Simulation summary

According to r²SCAN+rVV10, pyrite-type lead dioxide has a shear modulus of 66 GPa and a tensile modulus of 176 GPa. According to r²SCAN+rVV10, HfSe in P-6m2 has a shear modulus of 86 GPa and a tensile modulus of 214 GPa. According to r2SCAN, tetragonal Si3As4 in I-42m, No. 121 has a shear modulus of 44 GPa and a tensile modulus of 106 GPa. According to r²SCAN+rVV10, In2TeS2 in Cc has a shear modulus of 12 GPa and a tensile modulus of 32 GPa. At the r2SCAN level, L21 ThAu2In shows a shear modulus of 22 GPa and a tensile modulus of 63 GPa. At the r²SCAN+rVV10 level, tetragonal AgCuHgSnTe4 in I-4, No. 82 shows a shear modulus of 16 GPa and a tensile modulus of 44 GPa. At the r2SCAN level, tetragonal ThCr2Si2 in I4/mmm, No. 139 shows a shear modulus of 78 GPa and a tensile modulus of 191 GPa. At the r²SCAN+U level, monoclinic Li4Ni3Ti3Nb2O16 in Cm, No. 8 shows a shear modulus of 67 GPa and a tensile modulus of 173 GPa. According to r2SCAN, Li2RuO3 in C2/m has a shear modulus of 81 GPa and a tensile modulus of 202 GPa. According to r2SCAN, ThGeTe in I4/mmm has a shear modulus of 46 GPa and a tensile modulus of 115 GPa. According to r2SCAN, trigonal BaAl2Ge2 in P-3m1, No. 164 has a shear modulus of 39 GPa and a tensile modulus of 96 GPa. At the r²SCAN+rVV10 level, rhombohedral K3Au3Bi2 in R-3m, No. 166 shows a shear modulus of 11.8 GPa and a tensile modulus of 30.4 GPa. According to r²SCAN+D4, triclinic C4H2ON3ClF6 in P-1, No. 2 has a shear modulus of 5 GPa and a tensile modulus of 13 GPa. At the PBEsol level, AlB2-type tantalum diboride shows a shear modulus of 211 GPa and a tensile modulus of 520 GPa. As measured, TaB2 (P6/mmm) has a shear modulus of 228 GPa (powder) and a Young's modulus of 550 GPa. According to r2SCAN, hexagonal Nb2BS in P63/mmc, No. 194 has a shear modulus of 124 GPa and a tensile modulus of 307 GPa. At the r2SCAN level, ZnTiF6 in Fm-3m shows a shear modulus of 37 GPa and a tensile modulus of 99 GPa.